DFT results

When ilmenite CdSnO3 in R-3 is calculated with r2SCAN shifted to the HSE06 gap, the RI (long-wavelength limit) is 1.99, the electronic dielectric constant is 3.97, the real part of the complex refractive index at 589 nm is 2.05, the zero-frequency electronic birefringence Δn(0) is 0.031, the birefringence Δn at 589 nm is 0.028 and the Abbe coefficient is 21. When KGaI4 (potassium gallium iodide) in P2_1/c is calculated with r2SCAN+rVV10 shifted to the HSE06 gap, the RI (long-wavelength limit) is 1.96, the electronic dielectric constant is 3.82, the real part of the complex refractive index at 589 nm is 2.03, the zero-frequency electronic birefringence Δn(0) is 0.021, the birefringence Δn at 589 nm is 0.026 and the Abbe coefficient is 18. When La(SeO3)F in P2_1/c is calculated with r2SCAN shifted to the HSE06 gap, the RI (long-wavelength limit) is 1.82, the electronic dielectric constant is 3.33, the real part of the complex refractive index at 589 nm is 1.85, the zero-frequency electronic birefringence Δn(0) is 0.156, the birefringence Δn at 589 nm is 0.166 and the Abbe coefficient is 44. When SrZnSn(PO4)2 in P-1 is calculated with r2SCAN shifted to the HSE06 gap, the RI (long-wavelength limit) is 1.77, the electronic dielectric constant is 3.12, the real part of the complex refractive index at 589 nm is 1.80, the zero-frequency electronic birefringence Δn(0) is 0.046, the birefringence Δn at 589 nm is 0.056 and the Abbe coefficient is 30. Measurements on K2NaTiF6 (Fm-3m) find a refractive index of 1.408 (powder, at 589 nm, optical microscopy). When K2NaTiF6 (potassium sodium titanium fluoride) in Immm is calculated with r2SCAN+U shifted to the HSE06 gap, the RI (long-wavelength limit) is 1.44, the electronic dielectric constant is 2.07, the real part of the complex refractive index at 589 nm is 1.45, the zero-frequency electronic birefringence Δn(0) is 0.007, the birefringence Δn at 589 nm is 0.007 and the Abbe coefficient is 79. We ran r2SCAN+rVV10 shifted to the HSE06 gap on Na2TlGaBr4 (sodium thallium gallium bromide) in P2/m and found that its RI (long-wavelength limit) is 2.01, its electronic dielectric constant is 4.03, its real part of the complex refractive index at 589 nm is 2.09, its zero-frequency electronic birefringence Δn(0) is 0.063, its birefringence Δn at 589 nm is 0.075 and its Abbe coefficient is 17. When Rb2Zn(SeO3)2 in R-3m is calculated with r2SCAN shifted to the HSE06 gap, the RI (long-wavelength limit) is 1.79, the electronic dielectric constant is 3.19, the real part of the complex refractive index at 589 nm is 1.81, the zero-frequency electronic birefringence Δn(0) is 0.144, the birefringence Δn at 589 nm is 0.155 and the Abbe coefficient is 44. When TlAg2InCl6 (thallium silver indium chloride) in R3 is calculated with r2SCAN+rVV10 shifted to the HSE06 gap, the RI (long-wavelength limit) is 1.94, the electronic dielectric constant is 3.77, the real part of the complex refractive index at 589 nm is 1.99, the zero-frequency electronic birefringence Δn(0) is 0.003, the birefringence Δn at 589 nm is 0.004 and the Abbe coefficient is 25. We ran r2SCAN+rVV10 shifted to the HSE06 gap on VP2H8Br6 in I4/m and found that its RI (long-wavelength limit) is 2.12, its electronic dielectric constant is 4.51, its real part of the complex refractive index at 589 nm is 2.49, its zero-frequency electronic birefringence Δn(0) is 0.244, its birefringence Δn at 589 nm is 0.660 and its direct optical absorption onset E_onset at 1 μm⁻¹ is 2.11 eV. When FrNpSe2 (francium neptunium selenide) in P6_3/mmc is calculated with r2SCAN+rVV10 shifted to the HSE06 gap, the RI (long-wavelength limit) is 2.44, the electronic dielectric constant is 5.95, the real part of the complex refractive index at 589 nm is 2.63, the zero-frequency electronic birefringence Δn(0) is 0.357, the birefringence Δn at 589 nm is 0.435 and the direct optical absorption onset E_onset at 1 μm⁻¹ is 1.68 eV. We ran r2SCAN+rVV10 shifted to the HSE06 gap on CsNa2Sn2Cl7 (cesium sodium tin chloride) in Imm2 and found that its RI (long-wavelength limit) is 2.04, its electronic dielectric constant is 4.17, its real part of the complex refractive index at 589 nm is 2.30, its zero-frequency electronic birefringence Δn(0) is 0.130, its birefringence Δn at 589 nm is 0.392 and its direct optical absorption onset E_onset at 1 μm⁻¹ is 2.26 eV. When MgGa2Cl8 (magnesium gallium chloride) in C2/c is calculated with r2SCAN+rVV10 shifted to the HSE06 gap, the RI (long-wavelength limit) is 1.72, the electronic dielectric constant is 2.97, the real part of the complex refractive index at 589 nm is 1.75, the zero-frequency electronic birefringence Δn(0) is 0.026, the birefringence Δn at 589 nm is 0.028 and the Abbe coefficient is 44. When C15H18O7 in P2_1 is calculated with r2SCAN+rVV10 shifted to the HSE06 gap, the RI (long-wavelength limit) is 1.63, the electronic dielectric constant is 2.64, the real part of the complex refractive index at 589 nm is 1.65, the zero-frequency electronic birefringence Δn(0) is 0.089, the birefringence Δn at 589 nm is 0.101 and the Abbe coefficient is 41. When Pb2CdO2F2 in C2/m is calculated with r2SCAN+rVV10 shifted to the HSE06 gap, the RI (long-wavelength limit) is 2.06, the electronic dielectric constant is 4.23, the real part of the complex refractive index at 589 nm is 2.13, the zero-frequency electronic birefringence Δn(0) is 0.090, the birefringence Δn at 589 nm is 0.123 and the Abbe coefficient is 18. We ran r2SCAN shifted to the HSE06 gap on SrGd2Al2O7 in I4/mmm and found that its RI (long-wavelength limit) is 1.94, its electronic dielectric constant is 3.75, its real part of the complex refractive index at 589 nm is 1.96, its zero-frequency electronic birefringence Δn(0) is 0.026, its birefringence Δn at 589 nm is 0.026 and its Abbe coefficient is 52. When Rb4KReO6 in C2/m is calculated with r2SCAN shifted to the HSE06 gap, the RI (long-wavelength limit) is 1.92, the electronic dielectric constant is 3.68, the real part of the complex refractive index at 589 nm is 1.99, the zero-frequency electronic birefringence Δn(0) is 0.015, the birefringence Δn at 589 nm is 0.017 and the Abbe coefficient is 16. We ran r2SCAN+rVV10 shifted to the HSE06 gap on Pb9TiO11 in P4 and found that its RI (long-wavelength limit) is 2.47, its electronic dielectric constant is 6.08, its real part of the complex refractive index at 589 nm is 2.63, its zero-frequency electronic birefringence Δn(0) is 0.135, its birefringence Δn at 589 nm is 0.166 and its direct optical absorption onset E_onset at 1 μm⁻¹ is 3.08 eV. When GaI3 (gallium triiodide) in P2_1/c is calculated with r2SCAN+rVV10 shifted to the HSE06 gap, the RI (long-wavelength limit) is 2.13, the electronic dielectric constant is 4.55, the real part of the complex refractive index at 589 nm is 2.25, the zero-frequency electronic birefringence Δn(0) is 0.027, the birefringence Δn at 589 nm is 0.033 and the Abbe coefficient is 12. When (C6H8N4)I2 in C2/m is calculated with r2SCAN+rVV10 shifted to the HSE06 gap, the RI (long-wavelength limit) is 1.88, the electronic dielectric constant is 3.54, the real part of the complex refractive index at 589 nm is 1.94, the zero-frequency electronic birefringence Δn(0) is 0.276, the birefringence Δn at 589 nm is 0.310 and the Abbe coefficient is 22. In the lab, WO3 (P21/c) shows a refractive index of 2.3, an electronic permittivity of 5 (300 K) and a size of the birefringence of 0.42 (single crystal, 298 K, maximum birefringence, modified Chaulnes method). When WO3 (tungsten trioxide) in Pnma is calculated with r2SCAN shifted to the HSE06 gap, the RI (long-wavelength limit) is 2.62, the electronic dielectric constant is 6.86, the real part of the complex refractive index at 589 nm is 2.93, the zero-frequency electronic birefringence Δn(0) is 0.026, the birefringence Δn at 589 nm is 0.034 and the direct optical absorption onset E_onset at 1 μm⁻¹ is 2.47 eV. We ran r2SCAN shifted to the HSE06 gap on BaCaZrSnO6 in F-43m and found that its RI (long-wavelength limit) is 1.97, its electronic dielectric constant is 3.88, its real part of the complex refractive index at 589 nm is 2.01, its Abbe coefficient is 39, its direct optical absorption onset E_onset at 1 μm⁻¹ is 5.96 eV and its theoretical absorption onset relative to the band gap is 0.32 eV. When Cu2In2SiS6 in Cc is calculated with r2SCAN shifted to the HSE06 gap, the RI (long-wavelength limit) is 2.56, the electronic dielectric constant is 6.57, the real part of the complex refractive index at 589 nm is 2.85, the zero-frequency electronic birefringence Δn(0) is 0.026, the birefringence Δn at 589 nm is 0.021 and the direct optical absorption onset E_onset at 1 μm⁻¹ is 1.86 eV. We ran r2SCAN shifted to the HSE06 gap on GdYCu2O2Se2 in P4mm and found that its RI (long-wavelength limit) is 2.60, its electronic dielectric constant is 6.78, its real part of the complex refractive index at 589 nm is 2.80, its zero-frequency electronic birefringence Δn(0) is 0.085, its birefringence Δn at 589 nm is 0.138 and its direct optical absorption onset E_onset at 1 μm⁻¹ is 2.49 eV. When LiSrAsS3 in P2_1/c is calculated with r2SCAN shifted to the HSE06 gap, the RI (long-wavelength limit) is 2.29, the electronic dielectric constant is 5.24, the real part of the complex refractive index at 589 nm is 2.43, the zero-frequency electronic birefringence Δn(0) is 0.179, the birefringence Δn at 589 nm is 0.204 and the direct optical absorption onset E_onset at 1 μm⁻¹ is 2.99 eV.